Compound  Space group  Method  Average volume per atom [Å^3/atom]  lab value
Ag₂SiS₃  Cmc2₁, orthorhombic  r²SCAN  21.3  -
ordered CdSnSb₁.₅P₀.₅  C2, monoclinic  r²SCANh  32.0  -
Cd(OH)2  P-3m1  r²SCAN+rVV10  9.7  Cd(OH)2 (Cm): volume = 9.85 Å³/atom (diffraction)
β-nickel monoaluminide  -  r²SCAN  11.7  volume = 11.96 Å³/atom (diffraction)
LaRhCu  Imma, orthorhombic  r²SCAN  18.3  -
Ca₂ZnN₂  I4/mmm, tetragonal  r²SCAN  15.9  volume = 16.26 Å³/atom (diffraction)
Fe₆BP  C2, monoclinic  r²SCAN  10.7  -
Nb₅Sn  P3̄m1, trigonal  r²SCAN  18.5  -
V5Mo4Al  P4/mmm  r²SCAN  14.4  -
InGaS₃  Cmc2₁, orthorhombic  optB86b-vdW  22.5  -
NbMoB  Cmcm  r²SCAN  12.9  -
ordered Rb₂Se₀.₅S₀.₅  P4/mmm, tetragonal  r²SCAN+rVV10  40.2  -